Computed values

GGA-PBEsol run on YRu4Al8 (I4/mmm) finished: density = 5.816 g/cm³, mean distance to the nearest neighbour = 2.619 Å, lattice constant a = 8.626 Å, lattice constant c = 5.442 Å, mean distance from the Ru site to its 10 nearest neighbours = 2.633 Å
HSEsol run on SrRuO3 (Imma) finished: net magnetic moment = 0.4 μB per atom [observed: SrRuO3 (orthorhombic perovskite, Pnma): saturation moment per atom 0.32 μB (single crystal, magnetization)]
GGA-PBEsol run on fluorite-type Al2Cu finished: density of states within about 0.2 eV of the Fermi level = 0.281 states/eV per atom, mean Fermi velocity = 11.49 10⁵ m/s
optB88-vdW run on TiMo2NbO8 (Immm) finished: density of states within about 0.4 eV of the Fermi level = 0.440 states/eV per atom
GGA-PBE run on hcp silver finished: density = 10.03 g/cm³, mean distance to the nearest neighbour = 2.917 Å, lattice constant a = 2.917 Å, lattice constant c = 4.846 Å, shortest distance from Ag to another atom = 2.917 Å [observed: a = 2.93, c = 4.79 Å (diffraction); Ag (Fm-3m): density 10.5 g/cm³ (pure)]
PBE0@PBE run on ordered InSe0.5S0.5, nanosheet, in-plane uniaxial ε = +1%, ⊥ shortest lattice translation finished: theoretical smallest direct gap = 3.280 eV
GGA-PBEsol run on TaSiCSn (P3m1) finished: formation energy = 0.6 eV per atom
GGA-PBEsol run on AgLiO (P4/mmm), at 2.5 GPa (remark: doubtful) finished: density of states within about 0.2 eV of the Fermi level = 0.096 states/eV per atom
GGA-PBE run on NiCuAl (F-43m) finished: density = 5.708 g/cm³, mean distance to the nearest neighbour = 2.416 Å, lattice constant a = 5.579 Å, mean distance from the Ni site to its 8 nearest neighbours = 2.416 Å
GGA-PBEsol run on Bi2As2SeS3Te2, nanosheet (remark: doubtful) finished: ionization potential = 5.6 eV
GGA-PBEsol run on Mn2CoNiAs2 (R3m), pressure: 6 GPa finished: net magnetic moment = 1.2 μB per atom
DFT-LDA run on ZnSiSb2 (P3m1), +3.6% [0001] uniaxial strain, lateral dimensions fixed finished: density of states within about 0.2 eV of the Fermi level = 0.295 states/eV per atom, energy relative to the unstrained cell = 11.48 meV/atom, uniaxial stress, positive in tension = 3.587 GPa